We ran DFT-LDA on a (110) slab of B1 PbSe (10.7-Å-thick slab) and found that its mean nearest-neighbour distance is 2.913 Å, its slab thickness d between the centres of the outermost atoms is 8.389 Å and its shortest interatomic distance d_min is 2.877 Å. We ran DFT (PBEsol) on an In substitutional on Cd (In_Cd) in a sheet of CdCl₂ (x_In = 14.3%) and found that its thickness excluding van der Waals radii is 2.936 Å, its mean dopant-site bond length (CN = 6) is 2.755 Å and its areal strain based on area per atom is 1.622 %. We ran DFT (PBEsol) on a slab model of the (001) surface of TiSi₂ (ca. 8 Å thick, outermost titanium exchanged for zirconium) and found that its E_vac − E_F is 3.49 eV. When a (110) slab of B2 ScAg (7.3-Å-thick slab) is calculated with DFT-LDA (remark: doubtful: it includes the strain energy of another functional's geometry), the specific surface energy is 1.35 J/m². We ran PET-OMAD-S (machine-learned potential) on the (100) surface of SnSiO4 (P-421m) (4.5 Å film) and found that its specific surface energy is 0.58 J/m². We ran DFT (r2SCAN) on a (101̄0) slab of ZrN (P6₃/mmc) (11.0-Å-thick slab) and found that its density of states within about 0.2 eV of the Fermi energy is 0.378 states/eV per atom. We ran DFT (PBE) on a neutral B interstitial (Bᵢ) in cubic Laves phase CaPt₂ (24-atom supercell, Ca-rich conditions) and found that its formation energy is 1.74 eV. When a (100) slab of ordered AlAs₀.₈Sb₀.₂ (I4̄m2) (8.2-Å-thick slab) is calculated with DFT (PBEsol), the electron affinity χ is 4.33 eV. When a C substitutional on N (C_N) (next to 6 In) in ScInYN₃ (P3̄m1) (x_C = 5.56%) is calculated with WC (remark: doubtful: the moment doesn't fit the electron count, so bands are partly filled on this k-mesh), the net μ_spin per cell is 0.878 Bohr magnetons and the highest spin magnetic moment among all atomic sites is 0.346 Bohr magnetons. When a freestanding sheet of ordered GaTe₀.₅Se₀.₅ (P3̄m1) (layer number N = 1) is calculated with PBE+D4 (remark: doubtful), the ionisation energy is 5.04 eV. We ran SevenNet-0+D3(BJ) (machine-learned potential) on neutral antisite Se on the Mo sublattice (Se_Mo) (site 1 of 3) in WMo₃S₃Se₅ (P3m1) (relative to the pure elements, supercell of 36 atoms) (remark: doubtful) and found that its formation energy is 4.05 eV. When a (010) slab of AgCu₄Al₅ (Cm) (4.1-Å-thick slab) is calculated with PBEsol+D3(BJ) (remark: doubtful), the density of states within about 0.2 eV of the Fermi energy is 0.389 states/eV per atom. We ran DFT-LDA on a Pb substitutional on Ga (Pb_Ga) (site 1 of 4) in ordered GaTe₀.₇₅S₀.₂₅ (P3m1) (biaxial ε_∥ = -2% on (0001), doping level 1/16) (remark: doubtful) and found that its net μ_spin per cell is 0.000 Bohr magnetons and its highest spin magnetic moment among all atomic sites is 0.000 Bohr magnetons. When a (0001) slab of corundum-type In₂O₃ (R3̄c) (9.8-Å-thick slab) is calculated with HSE06@PBE, the electron affinity χ is 4.98 eV. As measured, In2O3 (Ia-3) has an electron affinity of 4.5 eV. We ran SevenNet-0 (machine-learned potential) on the (110) surface of Al (Fm-3m) (11.4 Å film) and found that its specific surface energy is 0.71 J/m². In experiments on Al (Fm-3m), the mean surface energy is 0.98 J/m² (solid-vapor surface). We ran DFT (PBEsol) on Cu₂CdSnO₄ (C2/m) and found that its formation energy per atom is -1.08 eV/atom. When LaTiGe₂ (Cmcm) is calculated with SevenNet-l3i5 (machine-learned potential), the average volume per atom is 22.1 Å3/atom. When Mg4ZnO5 (I4/m) is calculated with DFT (PBEsol), the lowest zone-centre optic mode frequency (negative when imaginary) is 195.5 cm^-1, the mean high-frequency relative permittivity is 3.540, the polarization-averaged long-wavelength refractive index is 1.881 and the Δn (n_e − n_o) is 0.021. When the (110) surface of rock-salt RbH (Fm-3m) (12.6 Å film) is calculated with PET-OMAD-S (machine-learned potential), the specific surface energy is 0.26 J/m². We ran PET-MAD-S 1.6 (machine-learned potential) on a sheet of In2Ga2Te3Se and found that its formation energy per atom is -0.49 eV/atom. When the (11-20) surface of SiGe (P3m1) (7.8 Å film, hydrogen-capped) is calculated with DFT (PBE), the calculated lowest direct bandgap is 1.216 eV. When a sheet of ε-GaTe (P-6m2) (1 layer) is calculated with PET-OMat-S+D3(BJ) (machine-learned potential), the cleavage energy is 0.31 J/m². We ran DFT (PBEsol) on α-quartz GeO₂ (remark: doubtful: it includes the strain energy of another functional's geometry) and found that its formation energy per atom is -1.63 eV/atom. Measurements on GeO2 (P3221) find a formation enthalpy of -1.9 eV/atom (298 K, thermochemical tables). When a neutral missing Pt atom (V_Pt) in B20 AlPt (P2₁3) (32-atom simulation cell) is calculated with DFT (r2SCAN) (remark: doubtful), the density of states within about 0.4 eV of the Fermi energy is 0.187 states/eV per atom. When a (112̄0) slab of La₃YO₆ (P3m1) (5.8-Å-thick slab) is calculated with r2SCAN+rVV10 (remark: doubtful: it includes the strain energy of another functional's geometry), the specific surface energy is 1.41 J/m². When a neutral H interstitial (Hᵢ) in MgZnAl₄O₈ (F4̄3m) (relative to the pure elements, supercell of 28 atoms) is calculated with DFT (PBE), the formation energy is 3.07 eV. When a neutral missing Mo atom (V_Mo) (next to 6 S) in WMo₂S₄Se₂ (P3m1) (36-atom simulation cell) is calculated with vdW-DF (remark: doubtful: the moment doesn't fit the electron count, so bands are partly filled on this k-mesh), the net μ_spin per cell is 1.754 Bohr magnetons and the highest spin magnetic moment among all atomic sites is 0.284 Bohr magnetons. We ran DFT (r2SCAN) on a P substitutional on Se (P_Se) (site 4 of 5) in a sheet of Sn₃SSe₅ (site fraction 1/15) and found that its E_vac − E_F is 6.26 eV. When a Se substitutional on Te (Se_Te) (3-fold site) in rhombohedral Sb₂Te₃ (site fraction 1/21) is calculated with hybrid DFT (HSE06), the calculated largest gap near E_F is 0.554 eV and the calculated ε(lowest unoccupied) − ε(highest occupied) is 0.554 eV. In the lab, undoped Sb2Te3 (rhombohedral, R-3m) shows a band gap of 0.3 eV. When TiN is calculated with DFT (PBEsol), the average volume per atom is 9.3 Å3/atom. Experimentally, it has a volume of 9.49 Å³/atom (diffraction). When a freestanding sheet of Ge₂CO₂ (I4̄m2) (3 layers thick) is calculated with PBE+D3(BJ) (remark: doubtful), the hole conductivity effective mass (directional harmonic mean) is 0.547 m0. We ran DFT (PBEsol) on a (100) slab of LiMgAs (P4/nmm) (9.8-Å-thick slab) and found that its mean nearest-neighbour distance is 2.550 Å, its slab thickness d between the centres of the outermost atoms is 8.499 Å and its shortest interatomic distance d_min is 2.448 Å.